## KLiPbCl$_4$ (space group P2$_1$/m)
r2SCAN + spin-orbit coupling results
SOC-induced valence-band spin splitting: 0.00 meV
VB spin-splitting coefficient α: 0.00 eV Å
conduction-band spin splitting: 0.00 meV
conduction-band spin-splitting constant α: 0.00 eV Å

## Fe$_2$Pd$_9$Sn (space group P4/mmm)
r2SCAN results
DOS at E$_F$ with SOC: 0.45 per eV per atom

## CaYPdCu (space group Amm2)
r2SCAN results
Y 4d orbital occupancy per atom: 2.0
yttrium 4d band centre (filled states only, Fermi level at zero): -2.03 eV
Pd 4d orbital occupancy per atom: 9.5
palladium 4d band centre (filled states only, Fermi level at zero): -3.37 eV
Cu 3d orbital occupancy per atom: 9.8
copper 3d band centre (filled states only, Fermi level at zero): -3.04 eV

## BaCaGe$_3$ (space group Cmcm)
r2SCAN results
L*: 71
CIE 1976 a* coordinate: -3
b*: 4
C* (CIELAB color): 5

## Ba2ScTaSe6 (space group R-3m)
r2SCAN+rVV10 results
Ba 5p orbital occupancy per atom: 6.0
barium 5p band centre (filled states only, Fermi level at zero): -13.55 eV
Sc 3d orbital occupancy per atom: 1.8
Ta 5d orbital occupancy per atom: 3.6
Se 4p orbital occupancy per atom: 4.9
selenium 4p band centre (filled states only, Fermi level at zero): -2.61 eV

## La$_3$Ni$_2$O$_7$-2222 (space group Cmcm)
r2SCAN+U results
G-modulus: 65.7 GPa
E: 173 GPa
Poisson's ratio (μ): 0.32
ρ: 7.06 g/cm3
bulk modulus −V(∂P/∂V): 155 GPa
A$_U$: 0.12
experiment: bulk modulus 143.6 GPa (bilayer Ruddlesden-Popper (2222), single crystal, high-pressure single-crystal XRD)

## ScPd$_5$Ge (space group P4/mmm)
r2SCAN results
G-modulus: 65.5 GPa
E: 173 GPa
Poisson's ratio (μ): 0.32
ρ: 9.68 g/cm3
bulk modulus −V(∂P/∂V): 161 GPa
A$_U$: 0.30

## C$_{14}$H$_{12}$O$_8$S$_4$ (space group P$\bar{1}$)
r2SCAN+rVV10 results
mean C Bader volume: 8.1 Å^3
mean H Bader volume: 6.2 Å^3
mean O Bader volume: 15.7 Å^3
mean S Bader volume: 24.2 Å^3

## NbV$_3$Ga$_2$C$_2$ (space group P3m1)
r2SCAN results
electronic DOS at the Fermi energy: 0.58 per eV per atom

## SrLaAl$_3$O$_7$ (space group Cmm2)
r2SCAN shifted to the HSE06 gap results
real part of the refractive index for E ∥ a at 589 nm: 1.73
refractive index n$_b$ at 589 nm: 1.76
index of refraction along c at a wavelength of 589 nm: 1.74

## Ag$_3$Sn (space group Imm2)
r2SCAN results
ρλ figure of merit along the worst transport axis: 13.0 ×10⁻¹⁶ Ω m²

## Y4BiSe3 (space group Cmmm)
r2SCAN+rVV10 results
imaginary part of the interband dielectric function at 0.5 eV: 53
imaginary part of the interband dielectric function at 0.75 eV: 27
imaginary part of the interband dielectric function at 1 eV: 18
imaginary part of the interband dielectric function at 1.25 eV: 11
imaginary part of the interband dielectric function at 1.5 eV: 6.3
imaginary part of the interband dielectric function at 2 eV: 5.6